First-principles data

When Ca3AgMg2 (P4/mmm) is calculated with PBEsol (remark: without LO-TO splitting), the highest optical phonon frequency at Γ is 207 cm⁻¹. We ran HSE06 on WC-type ZrS (P-6m2) (-1% biaxial strain in the (10-10) plane) and found that its elastic strain energy is 3.228 meV per atom and its mean biaxial stress (tension positive) is -2.985 GPa. When In2Ga2N3As (#156) is calculated with optB86b-vdW, the cell volume per atom is 16 Å³ per atom. We ran HSE06 on CdHe2TiF6 (#225) and found that its computed band gap Eg is 7.1 eV. When α′-Ag3In (Pm-3m) is calculated with r²SCAN-L, the cell volume per atom is 19 Å³ per atom. Experimentally, it has a volume of 17.79 Å³/atom (diffraction). When Li5InO4 (#10) is calculated with DD-r²SCANH, the computed direct band gap is 6.748 eV. When trigonal BaSi2 (P-3m1) (-0.75% biaxial strain in the (11-20) plane) is calculated with PBEsol, the computed band gap Eg is 0.0 eV. In experiments on unstrained BaSi2 (phase not stated), the band gap is 1.3 eV (indirect, approximate). We ran LDA on La2YFe2RuSi6 (#12) and found that its density of states within about 0.4 eV of the Fermi energy is 0.702 states/eV per atom. We ran MS2 on MgSbAs (#33) and found that its computed band gap Eg is 0.9 eV. When Y2RuNi3 (#166) is calculated with PBEsol, the density of states within about 0.2 eV of the Fermi energy is 0.866 states/eV per atom, the modulus of rigidity (Hill average) is 51.77 GPa, the E_Hill is 138.9 GPa, the elastic stiffness c11 is 214.7 GPa, the elastic stiffness c12 is 112.0 GPa and the elastic stiffness c13 is 106.0 GPa. We ran rSCAN on MgCdHg3S5 (R3m) (remark: doubtful: it includes the strain energy of another functional's geometry) and found that its heat of formation is -0.6 eV atom⁻¹. When CaLaAsTe (#160) is calculated with LDA, the hole effective mass (harmonic mean over directions) is 0.505 m0.